Simulation summary

As measured, Ba2EuO6Sb (Fm-3m) has a volume of 15.29 Å³/atom (diffraction). r2SCAN gives double perovskite Ba₂EuO₆Sb a volume of 15 Å³ per atom. HSE06 gives Sr2DyRuO6 (P21/c) an electronic permittivity of 4.82, a refractive index of 2.19, a birefringence of 0.017, a reflectance below the gap of 0.140 and an electronic polarisability of 18.3 Å³ per formula unit.